Simulation summary

tetragonal Au2InBi [P4/mmm], -2.25% strain applied along the [100] axis; PET-MAD-S 1.6 (machine-learned potential); elastic strain energy 0.756 meV/atom; uniaxial tensile stress (negative in compression) -0.315 GPa
LuIrAl [P-62m]; HSE06 hybrid DFT; density of states within about 0.2 eV of the Fermi energy 0.455 states/eV per atom
tetragonal WIr2Ga [P4/mmm]; MACE-MPA-0 (machine-learned potential); bulk modulus 285 GPa
orthorhombic Ba3ZrTiRuO9 [Amm2], fixed Sr3ZrTiRuO9 cell; r2SCAN meta-GGA; density of states within about 0.4 eV of the Fermi energy 0.284 states/eV per atom
trigonal WMo2Se4Te2 [P3m1], +2.4% strain applied along the [11-20] axis; rev-vdW-DF2; hole conductivity effective mass (directional harmonic mean) 0.698 m0; elastic strain energy 5.546 meV/atom; uniaxial tensile stress (negative in compression) 3.232 GPa
Al5As4P [I-4]; HSE06 hybrid DFT; Debye temperature (elastic) 427.9 K
rhombohedral MoPd3 [R-3m]; DFT (PBEsol); calculated band gap Eg 0.00 eV
trigonal Hf6Al2O [P-3m1]; DFT (PBEsol); calculated band gap Eg 0.00 eV
Cs2CdPbO4 [P1]; MACE-MPA-0 (machine-learned potential); GH 26.17 GPa; Young's modulus E in the Hill approximation 69.25 GPa; maximum zone-centre phonon frequency ω_max of the modelled cell 466.7 cm⁻¹; total-energy difference E − E(ordered P2/m) 10.96 meV/atom; Hill-averaged Poisson ratio 0.323; isotropic aggregate VP 3.741 km/s
trigonal ZnHgSSe [P3m1], biaxial ε∥ = -4.5%, (10-10) plane; DFT (PBEsol); cell volume per atom 22.9 A^3/atom
tetragonal Na3GaI4 [I4/mmm]; DFT-LDA; average electron effective mass 0.30 m0
tetragonal VMnAl2 [P4/mmm], +3% biaxial (001) strain at constant perpendicular cell length; HISS; net magnetic moment μ 1.01 μB per atom
Zr4RhCo3 [P4/mmm]; MACE-MPA-0 (machine-learned potential); minimum optical phonon frequency ω_min at the Γ point (imaginary modes negative) 45.92 cm⁻¹
trigonal TiSnPtSe6 [P3m1]; HSE06+D3(BJ) (remark: doubtful); calculated band gap Eg 0.36 eV
trigonal MoMnCrO6 [P312]; SCAN+rVV10 (remark: not the ground state); density of states within about 0.2 eV of the Fermi energy 0.206 states/eV per atom; near-EF spin polarization 99.66 %; largest on-site spin moment 3.276 μ_B
hexagonal ZrPo [P63/mmc], +1.5% strain applied along the [1-100] axis; r2SCAN meta-GGA; cell volume per atom 26.3 A^3/atom; vs experimental value: unstrained ZrPo (P63/mmc): volume = 24.30 Å³/atom (diffraction)
tetragonal HfTiGe2O8 [I-4], biaxial ε∥ = -0.8%, (001) plane; PBEsol+DMFT; largest screened d-shell local moment in the paramagnetic phase 0.000 μ_B; maximum instantaneous local moment of a d shell 1.151 μ_B
tetragonal Fe5Sn [P4/mmm]; HSE06 hybrid DFT; density of states within about 0.2 eV of the Fermi energy 0.451 states/eV per atom; near-EF spin polarization -45.36 %; GH 51.57 GPa; Young's modulus E in the Hill approximation 132.9 GPa; elastic modulus C11 152.2 GPa; elastic modulus C12 100.4 GPa
cubic TiCu5 [F-43m]; PET-OMAD-S (machine-learned potential); bulk modulus 151 GPa
monoclinic Fe2Ir3 [C2/m], up-up-down spin configuration; DFT-LDA; net magnetic moment μ 0.15 μB per atom
tetragonal V2FePt9 [P4/mmm]; r2SCAN meta-GGA; density of states within about 0.4 eV of the Fermi energy 0.872 states/eV per atom; near-EF spin polarization 27.27 %; GH 106.8 GPa; Young's modulus E in the Hill approximation 280.9 GPa; elastic modulus C11 359.6 GPa; elastic modulus C12 194.6 GPa
tetragonal Hf2Co2Pt [P4/mbm]; PBEsol+DMFT; largest screened d-shell local moment in the paramagnetic phase 0.279 μ_B; maximum instantaneous local moment of a d shell 1.421 μ_B; quasiparticle mass renormalisation 1.348
tetragonal MnCuCo4Sn2 [P4/mmm], biaxial ε∥ = +1.5%, (001) plane; HISS (remark: doubtful: it relaxed to a cell whose proportions differ from the given one's by over 8%); calculated band gap Eg 0.00 eV
trigonal RaMnTeO6 [P312], at p = 6 GPa; PBEsol+SOC; net magnetic moment μ 0.33 μB per atom
rhombohedral Bi2Se2Te [R3m], +3% biaxial (0001) strain at constant perpendicular cell length; HSE06+D3; calculated band gap Eg 0.82 eV; vs experimental value: unstrained Bi2Se2Te (alloy, R-3m): band gap = 0.25 eV (ARPES at 10-80 K)
SnSiO4 [P312], +1.5% biaxial strain in the (0001) plane; PBEsol0; calculated band gap Eg 4.54 eV
hcp Mg [P63/mmc], biaxial ε∥ = +1%, (0001) plane; PET-OMat-S (machine-learned potential); elastic strain energy 0.922 meV/atom; avg. in-plane stress (+ = tension) 0.637 GPa
monoclinic Ag2ZnGeSSe3 [Cm]; PET-OMAD-S+D3(BJ) (machine-learned potential); bulk modulus 66 GPa
Sr3TiGeO7 [I4mm]; r2SCAN+rVV10; cell volume per atom 12.4 A^3/atom
ZnSiN2 [R-3m]; HSE06 hybrid DFT; calculated band gap Eg 0.00 eV
In2GaAl2As5 [I-4m2], on the lattice of In2GaAl2Sb5; DFT (PBEsol); elastic modulus C44 27.20 GPa; Hill-averaged Poisson ratio 0.023; isotropic aggregate VP 3.615 km/s; isotropic aggregate VS 2.526 km/s; Debye temperature (elastic) 259.4 K
purple gold (AuAl2), biaxial ε∥ = +1%, (111) plane; EAM (force field); elastic strain energy -7.202 meV/atom; avg. in-plane stress (+ = tension) -3.830 GPa